Q: What does optB88-vdW give for the (10-10) surface plane of Mo2Ta2CN in P-3m1 (slab thickness = 13.4 Å) (remark: doubtful: it includes the strain energy of another functional's geometry)?
A: The surface energy is 3.14 J/m².

Q: What does LDA give for the (010) surface plane of BaSiTe3 in P-1 (slab thickness = 7.7 Å)?
A: The ionization energy is 5.26 eV.

Task: estimate the HSE result for antimony substituting for arsenic (SbAs) in Co2CuAs2O8 in P-1 (1 out of 8) (remark: doubtful: it includes the strain energy of another functional's geometry).
Answer: substitution energy 1.14 eV

Task: estimate the DD-r²SCANH result for Si substituting for Sn in AgBiSnS4 in Imma (1 in 4).
Answer: calculated widest gap near the Fermi level 0.922 eV and calculated gap between filled and empty levels 0.922 eV

Task: estimate the HSE result for a neutral bismuth vacancy (VBi) in BiKS2 in P-3m1 (36 atoms per supercell).
Answer: calculated widest gap near the Fermi level 1.792 eV, calculated gap between filled and empty levels 0.000 eV and largest spin moment on one atom 0.141 μB
Measurements on undoped BiKS2 (R-3m) find a band gap of 1.55 eV (powder, diffuse reflectance).

Task: estimate the HSEsol result for the (11-20) surface plane of CsICl6 in R-3m (slab thickness = 10.0 Å).
Answer: ionization energy 7.75 eV

Q: What does MGGAC give for gallium substituting for silicon (GaSi) (site 1 of 10) in GeSi13C2 in Cm (1 out of 26)?
A: The density of states within about 0.4 eV of the Fermi level is 0.101 states/eV per atom.

Q: What does MACE-MPA-0 (machine-learned potential) give for a neutral scandium antisite on the gallium site (ScGa) in Al2GaSc3N6 in P-3m1 (48-atom supercell, referenced to the pure elements)?
A: The formation energy is -3.45 eV.

Q: What does r²SCAN+SOC give for the (110) surface plane of chalcopyrite AlGaAs2 (slab thickness = 6.0 Å) (remark: doubtful: it includes the strain energy of another functional's geometry)?
A: The surface energy is 0.84 J/m².

Task: estimate the GGA-PBEsol result for the (001) surface plane of SnRbCl2I in P21/m (slab thickness = 8.2 Å).
Answer: surface energy 0.06 J/m²

Q: What does HISS give for Rh2TaMg in I4/mmm?
A: The calculated band gap is 0.00 eV.

Q: What does HSE give for the (010) surface plane of SnGe3 in Imm2 (6.8 Å layer with hydrogen surface passivation)?
A: The ionization energy is 4.68 eV.

Q: What does HSE give for Li substituting for Cu in 2H-CuAlO2 in P63/mmc (1 in 8)?
A: The calculated widest gap near the Fermi level is 3.494 eV and the calculated gap between filled and empty levels is 3.494 eV.

Task: estimate the PBEsol+D3(BJ) result for an ultrathin sheet of TeSe2 in R-3m (number of layers: 3).
Answer: ionization energy 5.57 eV

Q: What does HSE give for Ag2TaHf5 in P-4m2 (remark: doubtful: it includes the strain energy of another functional's geometry)?
A: The formation energy is 0.16 eV per atom.

Q: What does HSE give for Zr4SeS7 in R3m?
A: The formation energy is -1.70 eV per atom.